Calculated properties

Calculations on Al₅Mn₂ (P4/mbm, no. 127) with PBEsol (remark: doubtful: it includes the strain energy of another functional's geometry) yield a formation energy of -0.18 eV per atom.

Calculations on an I dopant on a Te site (next to 3 Hg and 1 Mg) in HgMgSeTe (R3m, no. 160) (1 in 8) with PET-OMat-S (machine-learned potential) yield a substitution energy of -0.27 eV.

Calculations on CoO₄SrY(100) (I4mm, no. 107) (9.2 Å film) with PBEsol yield a surface energy of 1.28 J/m².

With PET-MAD-S 1.6 (machine-learned potential), we obtain for C₅MoSi₄ (P3m1, no. 156) an elastic constant C44 of 92.04 GPa and a Poisson's ratio (Hill average) of 0.248.

Calculations on the (010) surface of SnO2 (Pbca) (9.7 Å film) with PBEsol yield an electron affinity of 6.46 eV. As measured, SnO2 (phase not stated) has an electron affinity of 4.3 eV (conduction band minimum relative to vacuum).

With PBEsol, we obtain for In₂Te₅(100) (I4/m, no. 87) (8.0 Å film) a surface energy of 0.24 J/m².

Calculations on a (112̄0) slab of AlInP₂ (about 8 Å thick ({110} on the underlying cubic axes), with Sb for the outermost P) with optB88-vdW yield a computed smallest direct gap of 1.383 eV.

With r²SCAN, we obtain for MoP₂Ti(010) (Imm2, no. 44) (4.9 Å film) (remark: doubtful: the average over energy may be far from the value at the Fermi level itself, and can even change the other way) a density of states within about 0.2 eV of the Fermi level of 0.663 states/eV per atom.

With PBEsol, we obtain for AsSb(112̄0) (R3m, no. 160) (6.1 Å film) an ionization potential of 4.72 eV.

With rev-vdW-DF2, we obtain for a two-dimensional crystal of SSeZr (P3̄m1, no. 164) (2 layers) an electron affinity of 5.42 eV.

With PBE, we obtain for Ba₂Te₃ (I4₁md, no. 109) (remark: doubtful: the gap is so narrow that the bands may be crossed or inverted) a computed band gap of 0.11 eV.

Calculations on lonsdaleite Si(101̄0) (16.6 Å film, hydrogen-capped) with PBEsol yield an ionization potential of 4.42 eV.

With PBE, we obtain for a (110) slab of RuSc (about 9 Å thick, with Nb for the outermost Sc) a work function of 4.54 eV.

With PBEsol, we obtain for the (100) surface of PtNiGeSi (Pmn21) (3.5 Å film) a density of states within about 0.2 eV of the Fermi level of 0.641 states/eV per atom.

With PET-OMat-S (machine-learned potential), we obtain for a W dopant on a Ti site in HfN₂Ti (Pmmn, no. 59) (1 in 8) a substitution energy of 3.42 eV.

With r²SCAN, we obtain for O₄SiSn (Cmmm, no. 65) (remark: doubtful: it includes the strain energy of another functional's geometry) a formation energy of -2.29 eV per atom.

Calculations on the (11-20) surface of Ga5PAs4 (R3m) (4.0 Å film) with PBE yield a surface energy of 0.45 J/m².

With PBE+D3(BJ), we obtain for Ga₂In₂Se₃Te (P3m1, no. 156) a formation energy of -0.41 eV per atom.

With LDA, we obtain for a two-dimensional crystal of rhombohedral Bi₂Te₃ (2 layers) a computed band gap of 0.59 eV. In experiments on Bi2Te3 (R-3m), the band gap is 0.1 eV (film, 2 layers, Scanning tunnelling spectroscopy).

With r²SCAN, we obtain for Cd₅Se₆Zn (R3, no. 146) a computed widest gap near the Fermi level of 1.094 eV and a computed gap between filled and empty levels of 1.094 eV.

Calculations on a neutral Li interstitial defect in wurtzite SZn (36-atom cell, S-rich) with r2SCAN+D3(BJ)-ATM yield a formation energy of 1.40 eV.

Calculations on a two-dimensional crystal of MoSSe (Cm, no. 8) (4 layers) with r2SCAN+D3(BJ) (remark: doubtful) yield an electron affinity of 4.27 eV.

With PBE, we obtain for the (110) face of hafnon (HfO₄Si) (7.0 Å film) a mean distance to the nearest neighbour of 1.731 Å, a distance between the film's outermost nuclei of 6.583 Å and a shortest distance between two atoms of 1.636 Å.

Calculations on a sheet of CdZnP2S6 (C2) (2 layers) with HSE06 yield an ionization potential of 6.81 eV.

Calculations on an I dopant on a Se site in a sheet of GaSe (1 in 18) with PBEsol (remark: doubtful) yield a substitution energy of 1.53 eV.

With PBEsol, we obtain for AlCuTe₂(112̄0) (R3̄m, no. 166) (7.9 Å film) a surface energy of 0.43 J/m².

With PBEsol, we obtain for Na9Cd2Ag16 (P-62m) (far pair) a density of states within about 0.4 eV of the Fermi level of 0.270 states/eV per atom.

Calculations on C₃Ta₂V (C2/m, no. 12) with r²SCAN yield a density of states within about 0.4 eV of the Fermi level of 0.437 states/eV per atom.

With PBEsol, we obtain for a neutral C vacancy (4-fold site) in C₂SiTa (P6₃mc, no. 186) (32-atom cell) a density of states within about 0.4 eV of the Fermi level of 0.310 states/eV per atom.

With PBEsol, we obtain for an Al dopant on a Hg site (next to 4 S) in HgSTeZn (P3m1, no. 156) (1 in 8) a lattice constant a of 4.230 Å, a lattice constant c of 13.66 Å, a mean distance from the doped site to its 4 nearest neighbours of 2.319 Å and a change in volume per atom of -0.753 %.

Calculations on the (110) face of elpasolite (AlF₆K₂Na) (8.6 Å film) with r2SCAN+D3(BJ)-ATM yield a surface energy of 0.70 J/m².

Calculations on Ag₃V(111) (Pm3̄m, no. 221) (7.2 Å film) with PBE yield a mean distance to the nearest neighbour of 2.876 Å, a distance between the film's outermost nuclei of 4.768 Å and a shortest distance between two atoms of 2.842 Å.